crystal & symmetry & case & functional & result & experiment \\
\hline
TaWOs4Al2 & P4/mmm & (112) surface & r2SCAN & vacuum work function 4.83 eV & - \\
vanadia & P4/n & (001) surface & r2SCAN & IP 7.89 eV & - \\
Ge1 S1 Se1 Sn1 & P2$_{1}$/m & - & r2SCAN+rVV10 & magnetic moment per atom 0.00 μ_B/atom & - \\
Heusler Co$_{2}$TaAl & - & - & r2SCAN+rVV10 & ρ 10.50 g/cm^3; formation energy ΔE$_{cp}$ relative to the most competing phases -102 meV/atom; cohesive energy of the solid 6.01 eV per atom; density of states at the Fermi level 0.19 per eV per atom & - \\
Bi1 La1 O4 Zn1 & P2$_{1}$/c & nonmagnetic calculation & r2SCAN+rVV10 & V/N 15.5 A^3/atom & - \\
Cu1 N4 Nb1 Sr3 & P2$_{1}$/c & nonmagnetic calculation & r2SCAN & calculated electronic band gap 1.35 eV & - \\
Fe4 Nb1 Zr1 & F$\bar{4}$3m & - & r2SCAN+rVV10 & V/N 14.1 A^3/atom & - \\
gallia & Cmc2$_{1}$ & - & r2SCAN & ρ 4.35 g/cm^3; cohesive energy of the solid 4.83 eV per atom & Ga2O3 (C2/m): cohesive energy = 4.94 eV per atom (heats of formation); Ga2O3 (corundum, R-3c): density = 6.44 g/cm³ (calculated from unit cell) \\
Mn2 Mo2 Ru4 Sb1 Ti1 Zn2 & I4/mmm & - & r2SCAN & V/N 14.4 A^3/atom & - \\
Cu2O(SO4) & Fddd & - & r2SCAN+U & maximum local magnetic moment 0.69 μ_B; lowest energy among non-FM spin configurations, referenced to FM -10 meV per magnetic atom & Cu2O(SO4) (monoclinic dolerophanite, C2/m): ordered moment = 0.86 μB (for Cu, 1.5 K, neutron powder diffraction) \\
Mg1 O5 Sb1 Sc1 & P2$_{1}$/c & - & r2SCAN+rVV10 & ρ 5.24 g/cm^3; formation energy ΔE$_{cp}$ relative to the most competing phases 13 meV/atom; cohesive energy of the solid 5.62 eV per atom & - \\
full-Heusler Fe$_{2}$HfSi & - & - & HSE06 & calculated electronic band gap 2.02 eV & - \\
Ag2 Nb1 O6 Sb1 & C2 & - & r2SCAN & magnetic moment per atom 0.00 μ_B/atom & - \\
C2 Zr7 & C2/m & - & r2SCAN & V/N 19.6 A^3/atom & - \\
Ba2 F7 Mn1 & C2/m & - & PET-OMat, harmonic, on a structure that the potential relaxed and DFT didn't & frequency of the softest zone-centre optic mode with a machine-learning interatomic potential (negative when imaginary) 62 1/cm; MLIP highest zone-center phonon frequency without the non-analytical correction 585 1/cm; lowest cell-doubling zone-boundary phonon frequency (MLIP, imaginary modes shown as negative) -71 1/cm; MLIP minimum phonon frequency ω$_{min}$ (negative if imaginary, otherwise 0) -71 1/cm; highest phonon frequency from a machine-learned interatomic potential 629 1/cm & - \\
Ni2 Sb2 Se5 & P6$_{3}$/mmc & - & r2SCAN+rVV10 & V/N 22.0 A^3/atom & - \\